1. SnPb$_{5}$C$_{2}$ (space group I-4): PET-OMat-S (machine-learned potential) mean atomic volume 28.8 Å^3/atom
2. NiTe2 (space group Pa-3): WC mean atomic volume 21.5 Å^3/atom; vs measured: NiTe2 (P-3m1): volume = 22.94 Å³/atom (diffraction)
3. LiNbOsPb (space group F-43m): mBEEF mean atomic volume 16.0 Å^3/atom
4. Pb$_{4}$SeTe$_{3}$ (space group P4/mmm): DFT (r2SCAN) mean atomic volume 33.6 Å^3/atom
5. Li$_{2}$Al$_{2}$SSe$_{3}$ (space group C2): PET-OMAD-S (machine-learned potential) mean atomic volume 22.0 Å^3/atom
6. sodium peroxide (NaO) (space group C2/m): DFT-PBEsol mean atomic volume 13.7 Å^3/atom; vs measured: NaO (P-62m): volume = 12.48 Å³/atom (diffraction)
7. CaZnW$_{2}$O$_{8}$ (space group I-4): hybrid DFT (HSE06) mean atomic volume 12.1 Å^3/atom
8. InAlSe$_{2}$Te (space group Cm), -1.6% biaxial strain parallel to (001): r²SCAN+rVV10 mean atomic volume 25.5 Å^3/atom
9. NbMo$_{2}$Al$_{9}$ (space group Fmmm): SCAN mean atomic volume 15.1 Å^3/atom
10. Na2AgAuTe2 (space group P-6m2): MACE-MPA-0 (machine-learned potential) mean atomic volume 27.6 Å^3/atom
11. NbIn3 (space group I4/mmm): DFT-PBEsol mean atomic volume 20.3 Å^3/atom
12. magnesium sulfide (MgS) (space group P4$_{2}$/mnm): PET-OMAD-S (machine-learned potential) mean atomic volume 23.5 Å^3/atom; vs measured: MgS (Fm-3m): volume = 17.61 Å³/atom (diffraction)
13. AlB$_{4}$P$_{3}$As$_{2}$ (space group R3m), under 6 GPa: DFT (LDA) mean atomic volume 13.1 Å^3/atom
14. Fe$_{2}$Pd$_{4}$CuPt (space group Cmmm), under 4 GPa: MACE-MPA-0 (machine-learned potential) mean atomic volume 14.1 Å^3/atom
15. Mg$_{2}$Pt$_{5}$Cu (space group I4/mmm): rVV10 mean atomic volume 15.7 Å^3/atom
16. W$_{2}$HfMoS$_{8}$ (space group P3m1): r²SCAN+rVV10 mean atomic volume 19.0 Å^3/atom